[HSE06] SiGe7 [P-4m2, no. 115], +3% uniaxial strain along [001], other dimensions held: calculated Eg (direct) = 0.702 eV
[PET-MAD-S 1.6 (machine-learned potential)] Sn7Si5 [Pm, no. 6]: modulus of rigidity (Hill average) = 29.12 GPa, isotropic Young's modulus in the Voigt–Reuss–Hill (VRH) scheme = 73.99 GPa, Poisson's ratio from the Hill-averaged bulk and shear moduli = 0.270, theoretical Vickers hardness (Hv, empirical model) = 4.398 GPa, longitudinal wave speed cL in a polycrystal = 4.403 km/s, shear sound speed (polycrystalline) = 2.470 km/s
[r2SCAN] MgV2ZrO6 [R3, no. 146], spins ferromagnetic: length of lattice vector a = 5.173 Å, unit-cell parameter c = 13.92 Å, density = 4.840 g cm⁻³, average nearest-neighbor distance = 1.998 Å
[PBEsol] PbMgS2 [P3m1, no. 156], at 4 GPa: volume per atom = 25.4 Å3/atom
[PET-OMat-S+D3(BJ) (machine-learned potential)] Ga4C2SSe [I-4] (remark: without LO-TO splitting): top zone-centre optical mode = 691 1/cm
[LDA] Cs3CuGe4 [Pmmn, no. 59]: electron band mass = 0.88 mₑ
[HSE06] RbGeBiI6 [P312, no. 149]: volume per atom = 48.7 Å3/atom
[GW (G0W0 from HSE06)] SiH2Br2 [C2/c, no. 15]: calculated Eg (direct) = 7.892 eV
[DD-PBE0] KB2AsO6 [R-3, no. 148]: calculated Eg (direct) = 7.744 eV
[r2SCAN] Sc3FeSn [Pm-3m, no. 221]: density = 4.714 g cm⁻³, average nearest-neighbor distance = 2.586 Å, length of lattice vector a = 4.777 Å, average nearest-neighbor distance at the 2-coordinate Sc site = 2.388 Å
[r2SCAN] Fe3GaCd2 [P4/mmm, no. 123] (remark: doubtful): density of states within about 0.2 eV of the Fermi energy = 0.453 states/eV per atom, degree of spin polarisation around EF = -42.53 %
[r2SCAN] Ti3Co5Al4 [Pmm2, no. 25]: total magnetic moment per atom = 0.19 μB/atom
[HSE06] NaCa3Ta2O9 [P-3m1, no. 164], on the lattice of NaBa3Ta2O9: density of states within about 0.4 eV of the Fermi energy = 0.437 states/eV per atom
[TASK] Rb2Ag2ZrSe4 [C222], at 1 GPa: 50th-percentile optical transition energy = 6.601 eV
[MACE-MPA-0 (machine-learned potential)] SnCdZn2O4 [P3m1]: elastic constant C11 = 115.1 GPa, elastic constant C12 = 73.30 GPa, elastic constant C13 = 69.73 GPa, elastic constant C33 = 167.7 GPa, elastic constant C44 = -72.79 GPa
[RPA@PBEsol] MoCo3 [I4/mmm] (remark: doubtful: it includes the strain energy of another functional's geometry): enthalpy of formation = 0.09 eV per atom; vs measured: MoCo3 (P63/mmc): formation enthalpy -21.2 kJ/mol (298 K, solid-electrolyte emf data)